With PBEsol, we obtain for RbK5I6 (C2/m) a volume per atom of 43.7 Å3/atom.
With PET-MAD-S 1.6+D3(BJ) (machine-learned potential), we obtain for TiS3 (P21/m) (under biaxial strain of +1.5% in the (001) plane) a volume per atom of 18.8 Å3/atom. Experimentally, unstrained TiS3 (P21/m) has a volume of 18.12 Å³/atom (293 K, diffraction).
Calculations on Mo2Ni (Fm-3m) with LDA yield a volume per atom of 15.0 Å3/atom.
Calculations on graphite (C) (P63/mmc) (under biaxial strain of -0.5% in the (0001) plane) with GFN1-xTB (tight binding) yield a volume per atom of 8.5 Å3/atom. Measurements on unstrained C (P63/mmc) find a volume of 8.82 Å³/atom (diffraction).
With PBE+U, we obtain for Pr3Mn4PbO12 (Pm) a volume per atom of 12.2 Å3/atom.
Calculations on ordered Cd0.5Zn0.5SnO2 (P4mm) (at 6 GPa) with PBE+D3(BJ) yield a volume per atom of 14.2 Å3/atom.
Calculations on ordered Ba0.5Sr0.5TiO3 (P4/mmm) (-0.5% uniaxial deformation along [001]) with rigid-ion Morse (force field) yield a volume per atom of 12.4 Å3/atom.
Calculations on NiO (R-3m) with PET-OMat-S (machine-learned potential) yield a volume per atom of 9.4 Å3/atom. Experimentally, NiO (Fm-3m) has a volume of 9.08 Å³/atom (diffraction).
Calculations on KLaSn2O6 (P4/mmm) with MACE-MPA-0 (machine-learned potential) yield a volume per atom of 13.8 Å3/atom.
Calculations on Ag5FBr4 (I4/mmm) with PBEsol yield a volume per atom of 22.6 Å3/atom.
With GFN1-xTB (tight binding), we obtain for CuPt-ordered In0.5Al0.5P (R3m) (under biaxial strain of -3.6% in the (0001) plane) a volume per atom of 22.7 Å3/atom.
Calculations on Ta4SnSe10 (R3m) (under biaxial strain of +1.2% in the (0001) plane) with PBE+D3(BJ) yield a volume per atom of 22.3 Å3/atom.
Calculations on ordered Sn0.5Ge0.25Si0.25 (R3m) with PET-OMAD-S (machine-learned potential) yield a volume per atom of 27.7 Å3/atom.
With PBEsol, we obtain for ordered Ba0.5Sr0.5ZrO3 (Pmm2) a volume per atom of 14.3 Å3/atom.
Calculations on ScNbZr2H6 (Amm2) (at 1.5 GPa) with rVV10 yield a volume per atom of 10.3 Å3/atom.
With r2SCAN, we obtain for LuCoGa5 (P4/mmm) (-1% uniaxial deformation along [001]) a volume per atom of 16.3 Å3/atom.
With LDA, we obtain for Pb3MgSnS5 (I4mm) a volume per atom of 23.1 Å3/atom.
With r2SCAN, we obtain for Hf3Nb2N5 (R-3m) a volume per atom of 11.2 Å3/atom.
Calculations on ReSSe (P-3m1) with PBE+D3(BJ) yield a volume per atom of 17.9 Å3/atom.
With PBEsol, we obtain for Ti8CN3 (C222) (at 12 GPa) a volume per atom of 11.8 Å3/atom.
With PBEsol, we obtain for AgLiSb2F12 (R-3m) (at 7.5 GPa) a volume per atom of 14.9 Å3/atom.
Calculations on marcasite-type RuP2 (Pnnm) with SevenNet-l3i5 (machine-learned potential) yield a volume per atom of 14.7 Å3/atom. Experimentally, it has a volume of 14.42 Å³/atom (diffraction).
With PBEsol, we obtain for SiC (P3m1) a volume per atom of 10.7 Å3/atom. In experiments on SiC (R3m), the volume is 10.35 Å³/atom (diffraction).
Calculations on Pt (Fm-3m) with SCAN yield a volume per atom of 14.8 Å3/atom. As measured, it has a volume of 15.08 Å³/atom (diffraction).
With PBEsol, we obtain for LiGaTe2 (P4/mmm) a volume per atom of 24.0 Å3/atom.
With MACE-MPA-0 (machine-learned potential), we obtain for WGeSiO6 (P2) a volume per atom of 17.5 Å3/atom.
Calculations on RhTe (P63/mmc) with r2SCAN yield a volume per atom of 20.0 Å3/atom. Experiment gives it a volume of 19.51 Å³/atom (diffraction).
Calculations on MnCoAgGe (F-43m) with AM05 yield a volume per atom of 13.4 Å3/atom.
Calculations on Al6Sb5As (Pm) with PBEsol yield a volume per atom of 28.2 Å3/atom.
Calculations on CsKSn2Cl6 (P4/mmm) with PET-OMat-S (machine-learned potential) yield a volume per atom of 35.3 Å3/atom.
Calculations on Sn2Si4C5Ge (Pm) (+2.4% uniaxial deformation along [100]) with PBEsol yield a volume per atom of 13.3 Å3/atom.
With PBE, we obtain for SbO2 (I41/amd) a volume per atom of 16.7 Å3/atom. In the lab, SbO2 (Pna21) shows a volume of 12.90 Å³/atom (diffraction).